Task: estimate the DFT (r2SCAN) result for Zr3AlSi2Se3 in P-4m2.
Answer: volume per atom 19.0 A^3/atom

Task: estimate the r²SCAN+rVV10 result for the (10-1) surface of SiHSeF in Pm.
Answer: γ_surf 0.13 J/m2

Task: estimate the r²SCAN, against HSE06's band edges result for O on the F site (O_F) in Ag2Ba5Li3Te5F5 in P2/c.
Answer: donor level below the CBM 3.11 eV, deepest defect transition level, from the nearer of the VBM and CBM 0.10 eV and depth of the impurity acceptor level above the top of the valence band 0.10 eV

Task: estimate the DFT (r2SCAN) result for SrCu2MnN2 in P4/nmm.
Answer: volume per atom 13.7 A^3/atom

Task: estimate the DFT (r2SCAN) result for yttrium orthoaluminate (YAlO3) in Imma.
Answer: computed E_gap 4.96 eV

Q: What does r²SCAN+rVV10 give for K2Ir8BeAl5Ge2 in I4/mmm?
A: The magnetic moment per atom is 0.00 Bohr magnetons per atom.

Task: estimate the PBE0 result for Sr2Si3O8 in P2_1/c.
Answer: volume per atom 14.8 A^3/atom

When BaBe(PO4)F (P1) is measured, the volume is 12.49 Å³/atom (diffraction).
Task: estimate the DFT (r2SCAN) result for BaBe(PO4)F in P21/c.
Answer: volume per atom 13.5 A^3/atom

Task: estimate the DFT (r2SCAN) result for GeWO4 in Cc.
Answer: volume per atom 13.1 A^3/atom

Q: What does DFT (r2SCAN) give for RhBO3 in Pnma?
A: The volume per atom is 9.3 A^3/atom.

Task: estimate the r²SCAN+rVV10 result for MgBi2O4 in R-3m.
Answer: magnetic moment per atom 0.00 Bohr magnetons per atom

Q: What does DFT (r2SCAN) give for the (130) surface of Lu6Sc5SiO17N in Cm?
A: The γ_surf is 1.19 J/m2.

Q: What does DFT (r2SCAN) give for H at an interstitial site (H_i) in HfIn2Y6N9 in P-31m?
A: The binding energy of a single interstitial H atom is -0.78 eV, the excess volume of the cell with one added H atom over the pristine cell is 3.8 Å^3 and the change in total cell magnetisation on addition of one hydrogen atom is 0.00 μB.

Q: What does DFT (r2SCAN) give for Mo2ZnLi2O8 in R3?
A: The volume per atom is 15.1 A^3/atom.

Q: What does DFT (r2SCAN) give for the V2Cr2K3F13(110) surface in I4/mmm?
A: The γ_surf is 0.41 J/m2.

Q: What does DFT (r2SCAN) give for rhombohedral chromium(III) sulfide (remark: the magnetic order is undecided)?
A: The magnetic moment per atom is 0.00 Bohr magnetons per atom.

Q: What does hybrid DFT (HSE06) give for WCu2La4O8Se2 in Ccce?
A: The computed direct band gap is 2.00 eV and the computed band-gap energy (incl. SOC) is 1.90 eV.

Task: estimate the hybrid DFT (HSE06) result for BeSr3O4 in R-3c.
Answer: computed direct band gap 4.84 eV and computed band-gap energy (incl. SOC) 4.82 eV

Q: What does r²SCAN+rVV10 give for the (321) surface of PtP4F12 in I-43m?
A: The γ_surf is 0.12 J/m2.

Q: What does DFT (r2SCAN) give for GeS2 in I-42d?
A: The electronic dielectric permittivity ε_el (r2SCAN meta-GGA) is 1.80.

Q: What does DFT (r2SCAN) give for Mg2BaN2 in P-3m1?
A: The crystal density is 4.52 g cm⁻³, the decomposition energy (negative if stable) is 79 meV atom⁻¹ and the E_coh per atom is 3.75 eV atom⁻¹.

Q: What does DFT (r2SCAN) give for Na23In(CN2)12 in Cm?
A: The self-trapping energy E_ST of a hole is 1.22 eV and the self-trapped hole level depth is 2.54 eV.

Task: estimate the SCAN result for NbHfO4 in P2_1.
Answer: computed E_gap 0.00 eV

Q: What does DFT (r2SCAN) give for Y2PbO2 in I4/mmm?
A: The shear modulus μ is 33 GPa and the tensile modulus is 86 GPa.